First-principles data

| Compound | Symmetry | Case | Method | Remark | Result | experimental value |
|---|---|---|---|---|---|---|
| CsRbW4O12 | F-43m | - | PBE | - | formation energy -2.16 eV per atom | - |
| Ta2WMoC4 | C2 | P_C (next to 2 Mo, 3 Ta and 1 W), 1 out of 12 | PBEsol | - | density of states within about 0.4 eV of the Fermi level 0.484 states/eV per atom | - |
| strontium diiodide | Pnma | - | PET-OMAD-S (machine-learned potential) | - | formation energy -1.87 eV per atom | SrI2 (Pbca): formation enthalpy = -570 kJ/mol (298 K) |
| Ag3In | P-3m1 | neutral Ag vacancy (next to 9 Ag and 3 In), 36-atom cell, Ag-rich | PBEsol | - | formation energy 0.84 eV | - |
| InAlS3 | R3c | - | PBE | doubtful: it includes the strain energy of another functional's geometry | formation energy -0.79 eV per atom | - |
| SrPb | Cmcm | (0 1 0)-oriented surface, film thickness 12.2 Å | PBEsol | - | mean distance to the nearest neighbour 3.280 Å; distance between the film's outermost nuclei 9.158 Å; shortest distance between two atoms 3.114 Å | - |
| Zn2PI | P3m1 | (11-20)-oriented surface, film thickness 4.0 Å | PBE0@PBE | - | electron affinity 2.38 eV | - |
| CoMnAs2 | Pmn21 | - | LDA | - | calculated band gap 0.00 eV | - |
| zinc-blende HfC | F-43m | (110) surface, 14.1 Å film | LDA | doubtful: the gap is so narrow that the bands may be crossed or inverted | calculated band gap 0.12 eV | - |
| Sn2Ge2SeS2Te | Pm | - | LDA | doubtful: the gap is so narrow that the bands may be inverted | hole mass (harmonic mean over directions) 0.300 m_e | - |
| MgCdZn4O6 | P3m1 | neutral O vacancy (site 1 of 6), 36-atom cell | PBE+D3(BJ) | - | calculated widest gap near the Fermi level 1.148 eV; calculated gap between filled and empty levels 1.148 eV | - |
| Si3Ge3N8 | C2 | - | PBE0@PBE | - | calculated band gap 5.22 eV | - |
| α-zirconium | - | - | PBEsol | - | lattice constant a 3.183 Å; lattice constant c 5.117 Å; density 6.747 g/cm³; mean distance to the nearest neighbour 3.150 Å; shortest distance between two atoms 3.150 Å | a = 3.231, c = 5.148 Å, density = 6.51 g/cm³ (hexagonal, 298 K) |
| PbSnSSe | R3m | - | PBE | doubtful: it includes the strain energy of another functional's geometry | formation energy -0.47 eV per atom | - |
| t-hafnium(IV) oxide | - | neutral Hf_i, 48-atom cell, O-rich growth conditions | r2SCAN+D3(BJ)-ATM | doubtful: it includes the strain energy of another functional's geometry | formation energy 16.56 eV | - |
| strontiofluorite (strontium difluoride) | - | (1 1 1)-oriented surface, film thickness 16.6 Å | PBE+D4 | - | ionization energy 7.73 eV | SrF2 (Fm-3m): ionisation energy = 10.96 eV (printed as work function, Fermi energy plus half the gap) |